Simulation summary

We ran HSE06 hybrid DFT on Tl4IrS4 (C2/m) and found that its volume is 23 Å³ per atom.
We ran HSE06+D3(BJ) on NbMo3S7Se (P3m1) and found that its volume is 17 Å³ per atom.
We ran r2SCAN meta-GGA on Nb2CSb MAX phase (P63/mmc) and found that its volume is 16 Å³ per atom.
We ran SCAN+rVV10 on HoBi2O4Cl (P4/mmm) and found that its volume is 16 Å³ per atom. In experiments on it, the volume is 16.46 Å³/atom (diffraction).
We ran HSE06+D3(BJ) on C6H3F3 (C2/c) (at p = 4.5 GPa) and found that its volume is 9 Å³ per atom. Experimentally, C6H3F3 (C2/c) at ambient pressure has a volume of 11.65 Å³/atom (233 K, diffraction).
When Ga7N2P3As2 (R3m) is calculated with DFT (PBEsol), the volume is 18 Å³ per atom.
We ran MACE-MPA-0 (machine-learned potential) on Sn3CdS4 (Pm-3m) (-2.4% biaxial strain parallel to (001)) and found that its volume is 23 Å³ per atom.
When Ti4PbSiN2 (P-6m2) is calculated with DFT (PBEsol), the volume is 13 Å³ per atom.
We ran OFR2 on MnPd (P4/mmm) (at p = 12 GPa) (remark: not the ground state) and found that its volume is 14 Å³ per atom. When MnPd (P4/mmm) at ambient pressure is measured, the volume is 14.84 Å³/atom (diffraction).
We ran SCAN on TaSi4C5 (P3m1) and found that its volume is 11 Å³ per atom.
We ran rSCAN on RhSn2 (Fm-3m) and found that its volume is 21 Å³ per atom. In experiments on RhSn2 (I4/mcm), the volume is 19.37 Å³/atom (diffraction).
When TaNb4CrC3 (Cm) is calculated with DFT (PBEsol), the volume is 13 Å³ per atom.
When C6H14O5 (C2) (at p = 3 GPa) is calculated with HSE06+D3, the volume is 7 Å³ per atom.
We ran PET-OMat-S (machine-learned potential) on CoFe4Ni3 (C2) and found that its volume is 11 Å³ per atom.
We ran DFT (PBEsol) on Ta4Mo3 (P6/mmm) and found that its volume is 17 Å³ per atom.
We ran r2SCAN meta-GGA on FeCo2Ga (Fm-3m) and found that its volume is 11 Å³ per atom. When FeCo2Ga (Fm-3m) is measured, the volume is 11.80 Å³/atom (diffraction).
When V7Cu (Im-3m) is calculated with HSE06 hybrid DFT, the volume is 13 Å³ per atom.
When SnGeSe2 (R-3m) (+3% uniaxial strain along [11-20]) is calculated with r2SCAN meta-GGA, the volume is 25 Å³ per atom.
We ran DFT (PBEsol) on ZnTlGaSe2Te2 (C2) and found that its volume is 29 Å³ per atom.
We ran DFT (PBEsol) on TaTi2O6 (P312) and found that its volume is 11 Å³ per atom.
When Mn3Al4 (Immm) is calculated with MACE-MPA-0 (machine-learned potential), the volume is 14 Å³ per atom.
We ran MACE-MPA-0 (machine-learned potential) on Ag5PS4Cl2 (Amm2) and found that its volume is 23 Å³ per atom. Experiment gives it a volume of 21.53 Å³/atom (diffraction).
We ran SevenNet-l3i5 (machine-learned potential) on Sc4FeCo3 (P4/mmm) and found that its volume is 15 Å³ per atom.
When CoPt5Zn4 (P4/mmm) (+1% biaxial strain parallel to (001)) is calculated with SevenNet-0 (machine-learned potential), the volume is 15 Å³ per atom.